- HfSTe [P6̄m2]: r²SCAN+rVV10 ρ 7.188 g/cc, mean nearest-neighbor separation 2.732 angstrom, cell parameter a 3.675 angstrom, unit-cell edge length c 13.36 angstrom, ⟨d_NN⟩ (Hf site, 6-fold coordination) 2.732 angstrom
- MgZn₂O₃ [P3m1]: DSH calculated VBM–CBM gap 4.45 eV [measured: MgZn2O3 (alloy, P63mc): band gap = 3.99 eV (film, optical transmission)]
- Sr₂ReRhO₆ [R3̄]: r2SCAN meta-GGA DOS within ~0.2 eV of E_F 0.224 states/eV per atom, degree of spin polarisation around E_F 85.98 %, max. atomic spin moment m_s 1.375 μB
- C₆H₅BrN₂ [P1̄], at 4 gigapascals: HSE06+D3 average volume per atom 10.0 Å3/atom
- HAlSO₅ [C2/c]: HSE06 hybrid DFT cell parameter a 7.087 angstrom, cell parameter along the b axis 7.126 angstrom, unit-cell edge length c 7.007 angstrom, ρ 3.005 g/cc, mean nearest-neighbor separation 1.383 angstrom, lattice angle β of the conventional cell 119.0 deg [measured: a = 7.111, b = 7.031, c = 7.009 Å (single crystal, single-crystal X-ray diffraction, on the paper's own axes)]
- Zr₅Se₆Te₄ [P3̄m1], +1% biaxial (0001) strain at constant perpendicular cell length: r²SCAN+rVV10 DOS within ~0.4 eV of E_F 0.237 states/eV per atom, strain energy 1.685 meV/atom, average in-plane normal stress (+ tensile, − compressive) 1.028 GPa
- CaCu5-type YCo₅: DFT-LDA magnetic moment 1.07 μB per atom [measured: saturation moment per atom = 1.37 μB (CaCu5 type, 1.4 K)]
- HfNb₂Cr₂N₅ [Imm2]: MACE-MPA-0 (machine-learned potential) formation energy per atom -0.88 eV/atom